Calculated properties

PBE predicts that Cu2V2O7 (copper divanadate) (C2/m) has an atomic volume of 16 A^3/atom. When Cu2V2O7 (Fdd2) is measured, the volume is 12.67 Å³/atom (diffraction).

AM05 gives In2NP (P3m1) an E_f of 0.0 eV/atom.

WC gives GaBAsSb (Pmm2) (remark: doubtful: it includes the strain energy of another functional's geometry) an E_f of 0.2 eV/atom.

PBEsol gives In2Ga3AlSb6 (Pmm2) ((100) plane strained biaxially by +2.4%) a longest center-to-vertex distance in the In coordination polyhedron of 2.842 Å and a strain component in the direction normal to (100) of -1.532 %.